Experimentally, SrTl (Pm-3m) has a volume of 32.92 Å³/atom (diffraction). Calculations on SrTl (Pm-3m, no. 221) with PBE (remark: doubtful) yield a cell volume per atom of 34.9 Å³/atom.